DFT results

| crystal | space group | system | theory | volume [Å³/atom] | experiment |
|---|---|---|---|---|---|
| Mo5Ge3 | I4/mcm | - | PBEsol | 14.8 | - |
| hexagonal close-packed Re | - | at 10 GPa | r2SCAN | 14.4 | Re (P63/mmc) at ambient pressure: volume 14.71 Å³/atom (diffraction) |